DFT results

Crystal & Space group & Case & Method & Remark & Result & measured \\
\hline
rhombohedral Ca$_{2}$ScBiO$_{6}$ & R$\bar{3}$, rhombohedral & - & optPBE-vdW & - & harmonic average of the effective mass of holes over crystal directions 1.482 m₀ & - \\
Al4CN2O & I-42m & - & r²SCAN & - & lowest q = 0 optical phonon frequency ν$_{opt}$ (minus sign if imaginary) 316.0 1/cm; lattice thermal conductivity at room temperature, averaged over x, y and z 87.94 W/(m K); in-plane (⊥ c) lattice thermal conductivity at room temperature 88.34 W/(m K); isotopically pure lattice thermal conductivity κ$_{pure}$ at room temperature, averaged over x, y and z 88.08 W/(m K) & - \\
rhombohedral perovskite potassium niobium oxide & - & uniaxially strained by +1% along [1$\bar{1}$00] & PET-OMAD-S+D3(BJ) (machine-learned potential) & doubtful: the cells may differ in a second way, such as a distortion that only some of them made, so their differences needn't come from the stated change & energy relative to the unstrained structure -0.011 meV atom⁻¹; uniaxial tensile stress (negative in compression) 1.092 GPa & - \\
hexagonal NbCuAl & P6$_{3}$/mmc, hexagonal & - & vdW-DF3-opt1 & - & formation energy per atom -0.18 eV per atom & - \\
orthorhombic LiAl$_{2}$TaO$_{6}$ & Pnnm, orthorhombic & - & PBEsol & without LO-TO splitting & maximum zone-center phonon frequency (no LO-TO splitting) 952 1/cm & - \\
rhombohedral Na$_{2}$LiAu$_{3}$C$_{6}$ & R32, rhombohedral & - & HSE06 & - & calculated band-gap energy 2.81 eV & - \\
trigonal K$_{2}$CuIrH$_{6}$ & P$\bar{3}$m1, trigonal & - & PBEsol & without LO-TO splitting & maximum zone-center phonon frequency (no LO-TO splitting) 1951 1/cm & - \\
hexagonal barium zinc oxysulfide (BaZnOS) & P6$_{3}$mc, hexagonal & - & PBEsol & without LO-TO splitting & maximum zone-center phonon frequency (no LO-TO splitting) 591 1/cm & - \\
trigonal NbSnSeTe$_{3}$ & P3m1, trigonal & - & optB88-vdW & - & electronic density of states near the Fermi level (within about 0.2 eV) 0.840 states/eV per atom & - \\
Mg4BiSbAs2O12 & Amm2 & - & MACE-MPA-0 (machine-learned potential) & - & formation energy per atom -2.07 eV per atom & - \\
Cs3RbCu2P2 & Pm & -3.6% biaxial strain in the (100) plane & SevenNet-l3i5 (machine-learned potential) & doubtful: it relaxed to a cell whose proportions differ from the given one's by over 8% & mean atomic volume 32.0 Å3/atom & - \\
tetragonal Ga$_{4}$SiO$_{4}$ & I$\bar{4}$, tetragonal & - & SevenNet-l3i5 (machine-learned potential) & - & bulk elastic modulus 72 GPa & - \\
LaGaAl & Amm2 & - & r²SCAN & - & room-temperature resistivity 42.6 μΩ·cm & - \\
tetragonal CuAgB$_{2}$S$_{4}$ & I$\bar{4}$, tetragonal & +1.2% (100) biaxial strain & r²SCAN & - & mean atomic volume 15.3 Å3/atom & - \\
tetragonal IrRu & I4$_{1}$/amd, tetragonal & - & r²SCAN & - & electronic density of states near the Fermi level (within about 0.2 eV) 0.899 states/eV per atom; Fermi velocity averaged over the Fermi surface 6.654 10⁵ m/s; direction-averaged Drude plasma frequency 9.830 eV; in-plane Drude plasma frequency 9.998 eV; free-carrier plasma energy in the c direction 9.484 eV; orientation-averaged ρλ product 4.060 10⁻¹⁶ Ω m² & - \\
monoclinic RbSiH$_{2}$ & C2, monoclinic & - & PBEsol & - & lowest q = 0 optical phonon frequency ν$_{opt}$ (minus sign if imaginary) 56.56 1/cm; one-third of the trace of the high-frequency dielectric tensor 3.561; orientationally averaged refractive index in the long-wavelength limit 1.887 & - \\
rhombohedral SrPdNiZn & R3m, rhombohedral & - & HSE06 & doubtful: it includes the strain energy of another functional's geometry & formation energy per atom -0.33 eV per atom & - \\
YScGa2N4 & C2/m & - & r²SCAN & without LO-TO splitting & maximum zone-center phonon frequency (no LO-TO splitting) 652 1/cm & - \\
Ag2InGaTe4 & I-4 & at 4 GPa & GLLB-SC & - & calculated band-gap energy 1.05 eV & AgGa0.5In0.5Te2 (alloy, I-42d): band gap 1.16 eV (film, 295 K, optical absorption edge) \\
β-cristobalite silicon dioxide & I$\bar{4}$2d, tetragonal & uniaxially strained by -2% along [110] & mBEEF & - & energy relative to the unstrained structure 1.376 meV atom⁻¹; uniaxial tensile stress (negative in compression) -0.997 GPa & - \\
tetragonal CaMgBiH & P4/nmm, tetragonal & - & r²SCAN & - & effective mass of electrons 0.35 m₀ & - \\
cubic copper(I) tetracyanoborate (CuBC$_{4}$N$_{4}$) & P$\bar{4}$3m, cubic & uniaxially strained by -1.5% along [001] & HSE06 & - & calculated band-gap energy 4.80 eV & - \\
orthorhombic TiCuZnGa & Pmmm, orthorhombic & fixed TiAuZnGa cell & LDA & - & electronic density of states near the Fermi level (within about 0.2 eV) 0.772 states/eV per atom; Fermi velocity averaged over the Fermi surface 3.513 10⁵ m/s & - \\
BaSrBiAsO6 & R3 & - & r²SCAN & - & lowest q = 0 optical phonon frequency ν$_{opt}$ (minus sign if imaginary) 45.18 1/cm & - \\
trigonal RbAu$_{3}$Te$_{2}$ & P$\bar{3}$m1, trigonal & - & WC & doubtful: it relaxed to a cell whose proportions differ from the given one's by over 8% & calculated band-gap energy 0.99 eV & - \\
orthorhombic HfTiPd$_{2}$W$_{2}$ & Imm2, orthorhombic & - & optB86b-vdW & - & electronic density of states near the Fermi level (within about 0.2 eV) 1.052 states/eV per atom & - \\
triclinic CsRb$_{3}$H$_{4}$Se$_{4}$ & P1, triclinic & uniaxially strained by -2% along [100] & r²SCAN & - & low-frequency dielectric constant 5.8 & - \\
rock-salt cadmium selenide & - & -2.4% (110) biaxial strain & HSE06 & - & energy relative to the unstrained structure 10.31 meV atom⁻¹; average in-plane stress (σ$_{xx}$ + σ$_{yy}$)/2 (tensile > 0) -3.064 GPa & - \\
MAX-phase V$_{2}$GeC & - & - & r²SCAN & - & electronic density of states near the Fermi level (within about 0.2 eV) 0.610 states/eV per atom & - \\
cubic ordered In$_{0.5}$Ga$_{0.5}$ & Fd$\bar{3}$m, cubic & - & HSE06 & doubtful: it includes the strain energy of another functional's geometry & formation energy per atom 0.08 eV per atom & - \\
orthorhombic aluminium monoxide (AlO) & Imm2, orthorhombic & - & vdW-DF2 & - & mean atomic volume 15.3 Å3/atom & - \\
monoclinic Zr$_{3}$C$_{2}$ & C2/m, monoclinic & - & r²SCAN & - & formation energy per atom -0.94 eV per atom & - \\